DFT results

[DFT (r2SCAN)] KCuO (space group I4/mmm), +1.5% biaxial strain in the (001) plane: V/N = 20 Å^3/atom; vs experiment: unstrained KCuO (I4/mmm): volume 19.82 Å³/atom (diffraction)
[SG4] KTlI2 (space group R3m, No. 160): directionally averaged hole effective mass (harmonic mean) = 1.257 m0, isotropic shear modulus μ (Hill approximation) = 5.37 GPa, Young's modulus E in the Hill approximation = 14.17 GPa, C11 = 16.98 GPa, C12 = 9.22 GPa
[PET-OMat-S (machine-learned potential)] Sr2Ni2Ru2Si3Ge (space group C2), +1.5% biaxial strain in the (001) plane, other dimensions held (remark: without LO-TO splitting): top zone-centre optical mode = 397 1/cm
[MS0] K3Mg2F7 (space group I4/mmm, No. 139): directionally averaged hole effective mass (harmonic mean) = 3.654 m0
[vdW-DF2] Rb2RuClBr5 (space group I4mm, No. 107): ΔH_f = -1.6 eV atom⁻¹
[DFT (r2SCAN)] Mg2PbGeP4 (space group I-4, No. 82), lattice fixed to that of Mg2PbGeAs4 (remark: without LO-TO splitting): top zone-centre optical mode = 322 1/cm
[r2SCAN0] Ga2AlN2P (space group Imm2), +2.4% biaxial strain in the (001) plane: theoretical band gap E_g = 2.2 eV
[optB88-vdW] MgRuPdIn (space group F-43m, No. 216): D(E) averaged from about 0.2 eV below to about 0.2 eV above E_F = 0.459 states/eV per atom, Fermi-surface average of v_F = 5.149 10⁵ m/s
[DFT-PBEsol] Rh2CuPb (space group Fm-3m, No. 225): theoretical band gap E_g = 0.0 eV
[DFT (r2SCAN)] LiAgTe (space group F-43m, No. 216) (remark: without LO-TO splitting): top zone-centre optical mode = 202 1/cm
[DFT (r2SCAN)] InPS3Se (space group P1): lattice parameter a = 5.784 Å, length of lattice vector b = 5.879 Å, c lattice constant = 6.105 Å, crystal density = 3.417 g/cm^3, average nearest-neighbor distance ⟨d_NN⟩ = 2.152 Å, d_min(S–first shell) = 2.046 Å
[rMS-RPBEl] LaNiIn3 (space group I-4m2, No. 119): V/N = 24 Å^3/atom
[M06-HF] C (space group Fd-3m, No. 227): theoretical band gap E_g = 10.4 eV; vs experiment: band gap 5.4 eV (diamond, 0 K)
[PET-OMat-S (machine-learned potential)] Ag2SbAlS4 (space group I-4, No. 82): ΔH_f = -0.4 eV atom⁻¹
[r2SCAN+SOC] Cs (space group R-3m, No. 166): V/N = 124 Å^3/atom; vs experiment: Cs (Im-3m): volume 111.66 Å³/atom (78 K, diffraction)
[DFT (LDA)] Fe2CrCSn (space group P4/mmm, No. 123): net magnetization = 0.8 μB/atom
[DFT-PBEsol] W4GaGe (space group P4/mmm, No. 123): lowest optical-branch frequency at the BZ center (negative for an imaginary mode) = -44.26 1/cm
[TM] LaPtCu4 (space group P-6m2, No. 187), lattice fixed to that of SrPtCu4: D(E) averaged from about 0.2 eV below to about 0.2 eV above E_F = 0.493 states/eV per atom
[hybrid DFT (HSE06)] CdSc2Se4 (space group P-42m, No. 111): theoretical direct band gap = 2.895 eV
[WC] Mg2RuGa3 (space group R-3m, No. 166): V/N = 17 Å^3/atom
[DFT-PBEsol] Ga2SiS (space group I-42d, No. 122): V/N = 21 Å^3/atom
[DFT (r2SCAN)] Zr6Ge2Al (space group P-62m, No. 189): V/N = 21 Å^3/atom
[PET-OMat-S+D3(BJ) (machine-learned potential)] NSe2O (space group P-1, No. 2), under 1 GPa pressure (remark: without LO-TO splitting): top zone-centre optical mode = 773 1/cm
[HSEsol] WPtAg (space group P4/nmm, No. 129), (001)-plane biaxial strain: +2.4%, cell clamped out of plane: theoretical band gap E_g = 0.0 eV
[DFT-PBEsol] NbSbP2O10 (space group P4mm, No. 99), +0.8% biaxial strain parallel to (001) (remark: doubtful): ε_s = 13
[PET-OMAD-S (machine-learned potential)] ZrNb2Al (space group P4/mmm, No. 123): lowest optical-branch frequency at the BZ center (negative for an imaginary mode) = 123.9 1/cm
[DFT (LDA)] CaZn2PI3 (space group Pm, No. 6): theoretical direct band gap = 2.247 eV
[HSE06+D3] ScBr2Cl (space group P1, No. 1): theoretical band gap E_g = 4.5 eV
[WC] Ta2GeSi3 (space group P4/nmm, No. 129): D(E) averaged from about 0.4 eV below to about 0.4 eV above E_F = 0.285 states/eV per atom
[DFT-PBEsol] ScTaO4 (space group C2/m, No. 12) (remark: doubtful): directionally averaged hole effective mass (harmonic mean) = 6.941 m0
[DFT (r2SCAN)] YHfZr2N (space group P4/mmm), on the lattice of ScHfZr2N: bulk resistivity × MFP, c direction = 12.88 10⁻¹⁶ Ω m²
[DFT-PBEsol] SrZrO2Te (space group P4mm, No. 99): V/N = 21 Å^3/atom